Computed values

Compound	Space group	System	Theory	Remark	Result	experimental value
CdCN2	R-3m	(11-20) surface, 8.8 Å film	GAM	-	calculated E_g^dir 2.136 eV	-
CrPO5	Cc	neutral P-on-Cr antisite (P_{Cr}), 28-atom supercell, referenced to the pure elements	r²SCAN+rVV10	-	defect formation enthalpy ΔH_f 0.9 eV	-
Cr3C2	Cmcm	W substituting for Cr (site 1 of 2), 1 in 18	BEEF-vdW	doubtful: it includes the strain energy of another functional's geometry	substitution energy 0.8 eV	-
Sc3SiSe	P21/m	(001) surface, 15.1 Å film	mBEEF	doubtful: it includes the strain energy of another functional's geometry	surface energy γ 0.7 J/m^2	-
TiTe5	Cmcm	-	HSE06+D3(BJ)	doubtful	DOS within ~0.4 eV of E_F 0.140 states/eV per atom	-
(010) In3SbS6 surface	P21/m	thickness t = 3.8 Å	DFT-HSE06	-	calculated E_g^dir 2.865 eV	-
(010) LaAuS2 surface	C2/m	thickness t = 9.2 Å	PBEsol+D3(BJ)	-	VBM depth below vacuum 5.0 eV	-
alpha-Sn	Fd-3m	Rh substituting for Sn, 1 in 32	DFT-r2SCAN	-	unit cell dimension a 6.526 Å; average nearest-neighbor distance at the 4-coordinate dopant site 2.564 Å; volumetric strain based on volume per atom -1.868 %	-
Cu2Co2TiSnSe8	C2/m	-	DFT (LDA)	doubtful: it includes the strain energy of another functional's geometry	ΔE_f -0.4 eV per atom	-
Al5P2Sb3	I-4m2	-	DFT (LDA)	-	harmonic average of the effective mass of holes over crystal directions 0.217 m₀	-
(110) HfZrAg surface	I4mm	thickness t = 9.0 Å	rev-vdW-DF2	-	DOS within ~0.2 eV of E_F 1.200 states/eV per atom	-
MnPbTeO6	P312	-	HISS	not the ground state	calculated largest spacing between adjacent energy levels near the Fermi level 2.738 eV; calculated E_LUMO − E_HOMO 2.738 eV; largest atomic spin magnetic moment 2.791 Bohr magnetons	-
Ba2ScP2	C2/c	neutral P vacancy, 30-atom cell	DFT-PBEsol	-	DOS within ~0.4 eV of E_F 0.686 states/eV per atom	-
In2PSb	P-3m1	(10-10) surface, 3.4 Å film	PBEsol+D3(BJ)	-	WF 4.5 eV	-
BaSn2O3	Imma	-	DFT-r2SCAN	-	cell volume per atom 21 Å³/atom	-
HfWZn4	F-43m	neutral N interstitial, 24-atom cell, from the pure elements	PET-OMat-S (machine-learned potential)	-	defect formation enthalpy ΔH_f 0.1 eV	-
In8P7As	Pmmm	Sn substituting for In (site 1 of 4), 1 in 16	DFT-HSE06	-	DOS within ~0.4 eV of E_F 0.366 states/eV per atom	-
(100) BaAuZnGa2 surface	I-4m2	thickness t = 6.9 Å	DFT-PBEsol	-	WF 3.4 eV	-
cadmium diarsenide	I4122	Li substitutional on As (Li_{As}), 1-in-16 replacement	DFT-HSE06	doubtful: it includes the strain energy of another functional's geometry	substitution energy 1.2 eV	-
Mo2SSeTe2	-	Bi substitutional on Se (Bi_{Se}) in a sheet, 1-in-6 replacement	DFT (LDA)	doubtful: it includes the strain energy of another functional's geometry	substitution energy 2.3 eV	-
(001) ScHfZr2 surface	Pnma	thickness t = 6.4 Å	v2-sregTM	-	WF 3.3 eV	-
Nb5Te4	I4/m	-	DFT-HSE06	-	DOS within ~0.4 eV of E_F 0.438 states/eV per atom	-
BaPd2Al	R-3m	-	DFT-PBEsol	-	DOS within ~0.4 eV of E_F 0.471 states/eV per atom	-
(100) Ag2Zn8Ga surface	C2/m	thickness t = 20.1 Å	DFT-PBEsol	-	WF 4.3 eV	-
TaMoN	P4/nmm	Nb substitutional on Ta (Nb_{Ta}), 1-in-8 replacement	DFT-r2SCAN	-	substitution energy -0.1 eV	-
Zr2Cu2GeSiAs2	P-4m2	neutral As-on-Cu antisite (site 2 of 2), 32-atom cell, from the pure elements	DFT-r2SCAN	-	defect formation enthalpy ΔH_f 2.9 eV	-
FeP4	C2221	(001) surface, 10.9 Å film	DFT-r2SCAN	-	surface energy γ 1.2 J/m^2	-
Sr2MgZn	P4/mmm	(110) surface, 11.0 Å film	rev-vdW-DF2	-	calculated E_gap 0.0 eV	-
TaAu2Cu	-	(110)-oriented film, film thickness ~8 Å	DFT-PBEsol	-	unit cell dimension a 4.026 Å; unit cell dimension b 7.745 Å; mean nearest-neighbour distance 2.667 Å; geometric thickness (center to center of the outermost atoms) 6.251 Å	-
α-gallium(III) oxide	R-3c	P substitutional on O (P_{O}), 1-in-24 replacement	DD-RSH-CAM	-	calculated largest spacing between adjacent energy levels near the Fermi level 2.859 eV; calculated E_LUMO − E_HOMO 2.859 eV; total spin magnetic moment of the cell 1 Bohr magnetons; largest atomic spin magnetic moment 0.393 Bohr magnetons	undoped Ga2O3 (α, corundum, R-3c): band gap 5.1 eV
(010) Cd3Zn2Te5 surface	Cm	thickness t = 4.5 Å	r²SCAN+rVV10	doubtful: it includes the strain energy of another functional's geometry	surface energy γ 0.3 J/m^2	-
zircon-type scandium vanadate	-	Pb substitutional on Sc (Pb_{Sc}), 12.5% Pb doping	DFT-PBEsol	-	calculated largest spacing between adjacent energy levels near the Fermi level 1.391 eV; calculated E_LUMO − E_HOMO 0.151 eV	undoped ScVO4 (I41/amd): optical gap 3.49 eV (77 K, lowest band of the luminescence excitation spectrum)